Simulation summary

Q: What does r2SCAN give for PtIrFe6Ti8 (space group I4/mmm, no. 139) (ε_biax = -1% in the (110) plane)?
A: The volume is 13.2 Å³ per atom.

Task: estimate the PBEsol result for SnCo2Mn4Si (space group P-4m2, no. 115) (remark: doubtful).
Answer: volume 11.8 Å³ per atom

Q: What does r2SCAN give for AgCu3In (space group P-1)?
A: The density of states within about 0.2 eV of the Fermi level is 0.283 states/eV per atom.

Q: What does SevenNet-l3i5 (machine-learned potential) give for KZnAs (space group P63/mmc)?
A: The volume is 27.5 Å³ per atom.
When it is measured, the volume is 26.43 Å³/atom (diffraction).

Task: estimate the SevenNet-l3i5 (machine-learned potential) result for Ba2IrCuCd4 (space group Amm2).
Answer: formation energy -0.22 eV per atom

Task: estimate the PBEsol result for Ga4Nb3Ti (space group Pmm2, no. 25) (ε_biax = +2% in the (001) plane).
Answer: density of states within about 0.2 eV of the Fermi level 0.447 states/eV per atom, energy relative to the unstrained cell 12.01 meV/atom and mean in-plane stress, positive in tension 5.754 GPa

Q: What does vdW-DF2 give for NiAs-type vanadium monosulfide?
A: The volume is 14.7 Å³ per atom.
As measured, VS (P63/mmc) has a volume of 14.21 Å³/atom (diffraction).

Q: What does PBEsol give for In2PAs (space group P-3m1, no. 164) (P-3m1 configuration, 25% heteroatomic pairs)?
A: The volume is 21.8 Å³ per atom.

Q: What does PET-OMAD-S+D3(BJ) (machine-learned potential) give for Ga2B4As3Sb3 (space group P3m1, no. 156)?
A: The elastic constant C44 is 47.28 GPa, the Poisson's ratio (Hill average) is 0.248, the Vickers hardness (empirical estimate) is 8.562 GPa, the longitudinal speed of sound in a polycrystal is 5.356 km/s, the transverse speed of sound in a polycrystal is 3.100 km/s and the elastic Debye temperature is 390.0 K.

Task: estimate the HSE06 result for PbCa3Se4 (space group I4/mmm, no. 139).
Answer: calculated band gap 1.96 eV

Task: estimate the MN15-L result for CaCuFeGe2 (space group I-4m2) (-2.4% biaxial strain in the (001) plane) (remark: not the ground state).
Answer: net magnetic moment 0.62 μB per atom

Task: estimate the SevenNet-0 (machine-learned potential) result for ScHfNi4Si2 (space group Amm2).
Answer: shear modulus (Hill average) 38.67 GPa, Young's modulus (Hill average) 106.9 GPa, Poisson's ratio (Hill average) 0.382, longitudinal speed of sound in a polycrystal 5.119 km/s, transverse speed of sound in a polycrystal 2.236 km/s and elastic Debye temperature 313.4 K